| crystal | space group | theory | volume [Å^3/atom] | experiment |
|---|---|---|---|---|
| mercury telluride | P4$_{2}$/mnm | Stillinger-Weber (force field) | 36.3 | HgTe (F-43m): volume = 34.01 Å³/atom (diffraction) |
| ordered Sr$_{0.75}$Ca$_{0.25}$Se$_{2}$ | P2 | OFR2 | 27.4 | - |